[r2SCAN] Al4SeS3 in Pm (remark: without LO-TO splitting): highest Γ-point phonon frequency = 493 1/cm
[MACE-MPA-0 (machine-learned potential)] aluminium tantalate in No. 7 (remark: doubtful: it relaxed to a cell whose proportions differ from the given one's by over 8%): energy per atom referenced to the P2/c structure = 22.70 meV per atom
[PBEsol+D3] Mg2HgSeTe2 in No. 119: cell volume per atom = 30.9 Å³/atom
[vdW-DF-C09] PdGe in P63/mmc (remark: doubtful: it relaxed to a cell whose proportions differ from the given one's by over 8%): lowest ω_opt(Γ) (< 0 if imaginary) = 94.06 1/cm
[PBE] bcc Fe in Im-3m: density of electronic states g(E) within roughly 0.2 eV on either side of the Fermi level = 0.970 states/eV per atom, ⟨vF⟩ = 3.972 10⁵ m/s, degree of spin polarisation around EF = 46.40 %, GH = 84.76 GPa, aggregate Young's modulus Y (VRH) = 221.3 GPa, single-crystal elastic constant C11 = 278.4 GPa; vs measured: shear modulus = 81.2 GPa (polycrystal, 10 MHz pulse-echo), Young's modulus = 211.4 GPa (293 K, soft), C11 = 228 GPa (single crystal, 298 K, adiabatic)
[r²SCAN+D3(BJ)] In6Ga2Te3Se5 in No. 6: effective mass of electrons = 0.12 mₑ
[LDA] Ca3Ga8 in No. 71: density of electronic states g(E) within roughly 0.4 eV on either side of the Fermi level = 0.362 states/eV per atom
[PBEsol] TaVC2 in R-3m: density of electronic states g(E) within roughly 0.2 eV on either side of the Fermi level = 0.416 states/eV per atom, ⟨vF⟩ = 4.864 10⁵ m/s
[PBEsol] purple gold (AuAl2): cell volume per atom = 18.0 Å³/atom; vs measured: volume = 18.00 Å³/atom (diffraction)
[PBEsol] aluminium nitride in No. 216: unit-cell parameter a = 4.378 Å, ρ = 3.245 g/cm^3, ⟨dNN⟩ = 1.896 Å, shortest Al nearest-neighbor distance = 1.896 Å; vs measured: a = 4.37 Å (zincblende); AlN (point group 6mm, P63mc): density = 3.26 g/cm³
[PBE] SnSSe, sheet, -1.5% uniaxial strain in its plane, at right angles to a shortest lattice vector (remark: doubtful): electron affinity χ = 5.48 eV
[r²SCAN+D3(BJ)] Ga2AlAs3 in No. 119: theoretical bandgap energy = 1.47 eV